At the DFT (PBEsol) level, LiThNS (R-3m) shows an εs of 16. At the r2SCAN+D4 level, BaBiO2I (I4mm, tetragonal) shows an εs of 25. At the DFT (PBEsol) level, Be4CdZn3S8 (P3m1, trigonal) shows an εs of 8. At the r2SCAN meta-GGA level, K2WO2F4 (C2/m) shows an εs of 10. At the r2SCAN+D4 level, MgZnTe2 (P-4m2, tetragonal) ((001) in-plane biaxial strain of -2.25%, no out-of-plane cell relaxation) shows an εs of 8. According to DFT (PBEsol), Mg2CdC3N6 (C2/m, monoclinic) has an εs of 10. At the r2SCAN meta-GGA level, BaAu2O4 (I41/a, tetragonal) (uniaxial [001] strain of +1.2%) shows an εs of 10. At the DFT (PBEsol) level, ZnCdAt4 (I-4, tetragonal) (superlattice period 1 + 1) shows an εs of 8. According to DFT (PBEsol), MgZn3Se2Te2 (P3m1, trigonal) (remark: doubtful) has an εs of 10. According to r2SCAN meta-GGA, Zr2TiPt3GeSi2 (Imm2) (+2.25% shear strain between [010] and [001]) has an εs of 20. At the DFT (PBEsol) level, HgMg3Te2Se2 (Cmm2, orthorhombic) (remark: doubtful) shows an εs of 11. According to r2SCAN meta-GGA, BeLi2Br4 (I-42m) has an εs of 5. According to r2SCAN meta-GGA, RbLi2BiBr3Cl3 (P1, triclinic) has an εs of 10. At the DFT (PBEsol) level, CsRbHCl (R3m, rhombohedral) shows an εs of 7. According to DFT (PBEsol), Al3PAsSb (C2221) (remark: doubtful) has an εs of 12. At the DFT (PBEsol) level, InBN2 (P-4m2) (remark: doubtful) shows an εs of 18. According to DFT (PBEsol), Mg2GeSiN4 (I-4, tetragonal) has an εs of 9. At the r2SCAN meta-GGA level, CsNa2H3 (Immm) shows an εs of 9. According to r2SCAN meta-GGA, matlockite-type BaFCl (shear strain of +1.2% between the [001] and [110] directions) has an εs of 8. At the DFT (PBEsol) level, Li9NTe3 (Pm-3m, cubic) shows an εs of 11. At the DFT (PBEsol) level, NaBSiS4 (I-4, tetragonal) shows an εs of 7. At the DFT (PBEsol) level, magnesium hexafluorosilicate (Fm-3m, cubic) shows an εs of 4. According to r2SCAN meta-GGA, KAgB2O4 (Cm, monoclinic) has an εs of 6. According to DFT (PBEsol), Zn2Hf2SO5 (P1, triclinic) has an εs of 27. In the lab, GeO2 (P42/mnm) shows a static permittivity of 14.5 (single crystal, in the basal plane, infrared reflectance). According to r2SCAN meta-GGA, rutile germanium dioxide (P42/mnm, tetragonal) has an εs of 13. Experimentally, unstrained CaO (Fm-3m) has a static permittivity of 12.2 (single crystal, 298 K). At the r2SCAN+D4 level, calcium oxide (P63/mmc, hexagonal) (biaxially strained by +1.5% in the (0001) plane) shows an εs of 13. According to DFT (PBEsol), PbSbO2Br (Cmcm, orthorhombic) has an εs of 26. According to DFT (PBEsol), NaLiSnF6 (P312, trigonal) (with the lattice vectors of NaLiTiF6) has an εs of 7. According to r2SCAN meta-GGA, AgLi4NBr2 (R-3m, rhombohedral) (remark: doubtful) has an εs of 12. According to DFT (PBEsol), Na2PbHgCl6 (R3, rhombohedral) has an εs of 12. According to DFT (PBEsol), Ba4CaTe5 (I4/mmm, tetragonal) has an εs of 16. At the DFT (PBEsol) level, La3Tl3S3TeSe2 (Cm, monoclinic) (shear strain of +5.4% between the [100] and [010] directions) shows an εs of 22.